First-principles data

When InCdAu6 [Amm2, no. 38] is calculated with r²SCAN, the average volume per atom is 18.2 Å3/atom.
We ran r²SCAN on CaCu6O8 [Fm-3m] and found that its average volume per atom is 12.8 Å3/atom.
When InSc16Ge7Se32 [P-43m, no. 215] is calculated with HSEsol, the average volume per atom is 25.0 Å3/atom.
We ran r2SCAN+rVV10 on NiLa2Sb2 [P6_3/mmc, no. 194] and found that its average volume per atom is 27.8 Å3/atom.
In the lab, Er3GaS6 (Cmc21) shows a volume of 21.75 Å³/atom (diffraction). When Er3GaS6 [Pnnm] is calculated with r²SCAN, the average volume per atom is 19.9 Å3/atom.
We ran r2SCAN+rVV10 on CdSiN2 [Pna2_1, no. 33] and found that its average volume per atom is 11.8 Å3/atom.
When Ag4TeO5 [C2/c] is calculated with r²SCAN, the average volume per atom is 13.7 Å3/atom.
We ran r²SCAN on Fe3Ni4Ga [I4/mmm] and found that its average volume per atom is 11.4 Å3/atom.
We ran r²SCAN on Mo6ScLa35O72 [P1, no. 1] and found that its average volume per atom is 15.9 Å3/atom.
We ran r²SCAN on Hf36ScSi17C18 [P-6m2, no. 187] and found that its average volume per atom is 15.6 Å3/atom.
We ran r2SCAN+rVV10 on Pb11MgBa [C2/m, no. 12] and found that its average volume per atom is 31.6 Å3/atom.
When CdSn2As2 [R-3m] is calculated with r2SCANh, the average volume per atom is 24.6 Å3/atom.